Computed values

Within GGA-PBEsol, TaNbC (space group P3m1) is found to have an average DOS within approximately ±0.2 eV of the Fermi level of 0.305 states/eV per atom and an average Fermi velocity of 3.454 10⁵ m/s.

Within GGA-PBE, Ta2O4Se (space group C2/m) (at 6 GPa) is found to have a volume of 20 A^3/atom.

cubic SrHfO3 (space group Pm-3m) was studied in SevenNet-0 (machine-learned potential), where its volume equals 14 A^3/atom.

In₃P₂Sb (space group P3m1) ((0001) biaxial strain, ε = -2%) was studied in PET-OMAD-S (machine-learned potential), where its volume equals 27 A^3/atom.

Sn₃SiO₈ (space group Cmmm) (at 20 gigapascals) was studied in SevenNet-l3i5 (machine-learned potential), where its volume equals 10 A^3/atom.

Within GGA-PBE, Hf₃Zr₂N₅ (space group C2/m) ((001) biaxial strain, ε = +1.5%) is found to have an a of 10.86 Å, a lattice constant b of 3.267 Å, a c-axis lattice parameter of 7.859 Å, a ρ_calc of 10.82 g/cm3, a ⟨dNN⟩ of 2.259 Å and a smallest first-neighbour distance of hafnium of 2.237 Å.

Within GGA-PBE, Ti2PdCoSi4 (space group Pm) (at 3 GPa) is found to have an average DOS within approximately ±0.2 eV of the Fermi level of 0.504 states/eV per atom.

MoVTi₂Se₈ (space group P2/m) (lattice parameters set to MoVSn₂Se₈ values) was studied in rev-vdW-DF2, where its total magnetic moment per atom equals 0.2 μB/atom.

CuAu-I GaAlAs₂ was studied in GGA-PBE, where its ρ_calc equals 4.330 g/cm3, its ⟨dNN⟩ equals 2.483 Å, its a equals 4.061 Å, its c-axis lattice parameter equals 5.733 Å and its mean bond length between the As site and its 4 nearest neighbours equals 2.486 Å.

Within r²SCAN, Mg₂GeZnO₄ (space group P4/mmm) is found to have a formation enthalpy of -1.9 eV per atom.

Within GGA-PBE, Al₂PAs (space group Cm) is found to have a formation enthalpy of -0.6 eV per atom.

Mg3ZnO4 (space group Cmmm) was studied in GW (G₀W₀@PBE), where its calculated Eg (direct) equals 5.354 eV.

Within GGA-PBE, TiTa₂V₅C₄ (space group P3m1) is found to have an average DOS within approximately ±0.4 eV of the Fermi level of 0.639 states/eV per atom.

Within MACE-MPA-0 (machine-learned potential), RhCoAl₄ (space group P4/mmm) is found to have a volume of 16 A^3/atom.

Within GGA-PBEsol, a 2D sheet of NbMoS₄ (in-plane uniaxial ε = +2%, ⊥ shortest lattice translation) is found to have a calculated band gap of 0.0 eV.

Within MACE-MPA-0 (machine-learned potential), MgAg₄Sn (space group F4̄3m) is found to have a G_Hill of 18.22 GPa, a VRH-averaged elastic modulus E of 49.79 GPa, a single-crystal elastic constant C11 of 76.87 GPa, a single-crystal elastic constant C12 of 54.42 GPa and a single-crystal elastic constant C44 of 25.22 GPa.

SnSi₃O₈ (space group Immm) ((001) biaxial strain, ε = -3%) was studied in GGA-PBE, where its longest O bond length in the first coordination shell equals 2.026 Å and its out-of-plane strain normal to (001) equals 0.936 %.

Within GGA-PBEsol, NbTi3O8 (space group P2/m) is found to have a formation enthalpy of -3.0 eV per atom.

Within SevenNet-0+D3(BJ) (machine-learned potential), karrooite (magnesium dititanate) is found to have a volume of 11 A^3/atom. As measured, it has a volume of 11.37 Å³/atom (diffraction).

yttrium trifluoride (space group Pnma) ((001) biaxial strain, ε = +4.5%) was studied in WC, where its calculated band gap equals 7.4 eV.

Within GGA-PBEsol, molybdenum monoarsenide (space group I4₁md) (lattice parameters set to TaAs values) (remark: without LO-TO splitting) is found to have a highest optical phonon frequency at Γ of 251 cm-1.

Within DFT-LDA, a sheet of HfTiAs2Br2 (+1% biaxial strain in its plane) (remark: doubtful) is found to have an ionization potential of 5.5 eV.

Ga5AlN6 (space group R3) was studied in DFT-LDA, where its electron effective mass m* equals 0.20 mₑ.

Within GGA-PBEsol, KLaZr₂Se₆ (space group P4/mmm) (at 6 gigapascals) is found to have a calculated band gap of 0.0 eV.